Lattice constant a: theory against experiment

Mg3Tb (Fm-3m)
- calculated, GGA-PBEsol: 7.269 Å
- experiment: 7.296 Å (BiF3 type)
- experiment: 7.3 Å (BiF3 type, Mg-rich composition, about 22 at.% Tb)

BaGa4 (I4/mmm)
- calculated, GGA-PBEsol: 4.538 Å
- calculated, r²SCAN: 4.571 Å
- experiment: 4.56 Å (diffraction)
- experiment: 4.555 Å (BaAl4 type)
- experiment: 4.566 Å (powder X-ray diffraction)

HfPd2 (I4/mmm)
- calculated, r²SCAN: 3.399 Å
- calculated, GGA-PBE: 3.428 Å
- calculated, GGA-PBEsol: 3.381 Å
- experiment: 3.399 Å (MoSi2 type)
- experiment: 3.4 Å (MoSi2 type)

CaMo6Se8 (R-3)
- calculated, r²SCAN: 9.611 Å
- experiment: 9.5 Å (rhombohedral, hexagonal axes)

HgS (P3221)
- calculated, GGA-PBE: 4.466 Å
- experiment: 4.146 Å (cinnabar)
- experiment: 4.172 Å (α (cinnabar), X-ray diffraction)

TiCoGe (P-62m)
- calculated, GGA-PBE: 6.176 Å
- calculated, GGA-PBEsol: 6.087 Å
- calculated, r²SCAN: 6.169 Å
- experiment: 6.222 Å (Fe2P type)

TbCuGe (P63mc)
- calculated, GGA-PBEsol: 4.202 Å
- experiment: 4.249 Å (polycrystal, 300 K, powder XRD)

CsGdS2 (R-3m)
- calculated, GGA-PBEsol: 4.081 Å
- experiment: 4.116 Å
- experiment: 4.117 Å (293 K, diffraction)

AgNbO3 (Pm-3m)
- calculated, HSE: 3.95 Å
- calculated, GGA-PBEsol: 3.947 Å
- calculated, r²SCAN: 3.961 Å
- experiment: 3.96 Å (cubic Pm-3m, 903 K)

CeB2C2 (P4/mbm)
- calculated, GGA-PBE: 5.376 Å
- experiment: 5.395 Å (tetragonal, 300 K, neutron powder diffraction)

alpha-TeO2 (P41212)
- calculated, HSE: 4.868 Å
- calculated, r²SCAN: 4.845 Å
- calculated, PBE0: 4.877 Å
- calculated, GGA-PBE: 4.976 Å
- calculated, optB86b-vdW: 4.838 Å
- calculated, GGA-PBEsol: 4.821 Å
- calculated, SCAN: 4.832 Å
- calculated, DFT-LDA: 4.743 Å
- experiment: 4.79 Å (α (paratellurite), single crystal)
- experiment: 4.81 Å (paratellurite, tetragonal)
- experiment: 4.811 Å (powder X-ray diffraction)

CuH3NCl (I213)
- calculated, r²SCAN: 8.362 Å
- experiment: 8.414 Å (146 K, diffraction)

Ca3AsCl3 (Pm-3m)
- calculated, GGA-PBEsol: 5.691 Å
- calculated, r²SCAN: 5.75 Å
- experiment: 5.76 Å

Ce3Al (P63/mmc)
- calculated, GGA-PBE: 6.702 Å
- calculated, DFT-LDA: 6.495 Å
- calculated, r²SCAN: 6.764 Å
- calculated, PBE0: 7.165 Å
- calculated, GGA-PBEsol: 6.551 Å
- calculated, optB86b-vdW: 6.678 Å
- calculated, revPBE: 6.773 Å
- calculated, HSE: 7.151 Å
- experiment: 7.04 Å (hexagonal)
- experiment: 7.043 Å (diffraction)

AuCu3-type YSn3
- calculated, GGA-PBEsol: 4.645 Å
- calculated, GGA-PBE: 4.724 Å
- calculated, r²SCAN: 4.697 Å
- experiment: 4.667 Å (experimental value quoted from Kawashima et al.)

LaOCl (P4/nmm)
- calculated, DFT-LDA: 4.034 Å
- calculated, GGA-PBEsol: 4.071 Å
- experiment: 4.119 Å
- experiment: 4.121 Å (301 K, X-ray powder diffraction)
- experiment: 4.113 Å (PbFCl type, X-ray diffraction)